Simulation summary

According to SevenNet-0 (machine-learned potential), AgAl (space group R-3m) has a Hill-averaged shear modulus G<sub>H</sub> of 16.69 GPa, a Hill-averaged Young's modulus of 47.32 GPa, a C<sub>11</sub> of 101.1 GPa, a C<sub>12</sub> of 83.35 GPa, a C<sub>13</sub> of 85.46 GPa and a C<sub>33</sub> of 181.9 GPa.
According to GGA-PBE, Sc<sub>3</sub>GaN<sub>4</sub> (space group I4/mmm) has a Hill-averaged shear modulus G<sub>H</sub> of 135.1 GPa, a Hill-averaged Young's modulus of 329.2 GPa, a C<sub>11</sub> of 342.4 GPa, a C<sub>12</sub> of 111.7 GPa and a C<sub>13</sub> of 127.8 GPa.
According to PET-MAD-S 1.6 (machine-learned potential), SnPbSi (space group Cm) has a Hill-averaged shear modulus G<sub>H</sub> of 21.60 GPa and a Hill-averaged Young's modulus of 56.11 GPa.
According to PET-MAD-S 1.6 (machine-learned potential), SiGe<sub>11</sub> (space group P3m1) has a Hill-averaged shear modulus G<sub>H</sub> of 40.48 GPa, a Hill-averaged Young's modulus of 100.0 GPa, a C<sub>11</sub> of 121.4 GPa, a C<sub>12</sub> of 41.01 GPa, a C<sub>13</sub> of 24.07 GPa and a C<sub>33</sub> of 146.8 GPa.
According to GGA-PBEsol, InAlPSb (space group Pmm2) has a Hill-averaged shear modulus G<sub>H</sub> of 29.38 GPa, a Hill-averaged Young's modulus of 75.71 GPa, a Hill-averaged Poisson ratio of 0.288, a hardness (Vickers, empirical estimate) of 4.436 GPa and a speed of sound (longitudinal, polycrystalline) of 4.670 km s⁻¹.
At the LDA level, rocksalt chromium nitride (space group Fm-3m) (remark: not the ground state; doubtful) shows a Hill-averaged shear modulus G<sub>H</sub> of 119.5 GPa, a Hill-averaged Young's modulus of 320.1 GPa, a C<sub>11</sub> of 619.1 GPa, a C<sub>12</sub> of 187.4 GPa, a C<sub>44</sub> of 78.69 GPa and a Hill-averaged Poisson ratio of 0.339. When CrN (Fm-3m) is measured, the Young's modulus is 400 GPa (298 K). When CrN (Fm-3m) is measured, the C11 is 540 GPa (film, X-ray diffraction strain analysis of a polycrystalline coating) and the Poisson's ratio is 0.22 (film).
At the PET-OMat-S (machine-learned potential) level, Ge3Si (space group Cm) shows a Hill-averaged shear modulus G<sub>H</sub> of 47.60 GPa, a Hill-averaged Young's modulus of 114.2 GPa, a Hill-averaged Poisson ratio of 0.200, a hardness (Vickers, empirical estimate) of 7.188 GPa, a speed of sound (longitudinal, polycrystalline) of 5.331 km s⁻¹ and an aggregate shear-wave velocity V<sub>S</sub> of 3.266 km s⁻¹.
According to r²SCAN, 2H-SiC (space group P63mc) has a Hill-averaged shear modulus G<sub>H</sub> of 202.7 GPa, a Hill-averaged Young's modulus of 469.2 GPa, a ΔE (vs. R-3m phase) of -377.6 meV/atom, a Hill-averaged Poisson ratio of 0.158 and a hardness (Vickers, empirical estimate) of 30.60 GPa. Experimentally, SiC (phase not stated) has a shear modulus of 190 GPa (typical value), a Poisson's ratio of 0.19 (298 K) and a Knoop hardness of 2480 kgf/mm² (100 g load). Experimentally, SiC (α, hexagonal, P63mc) has a Young's modulus of 480 GPa.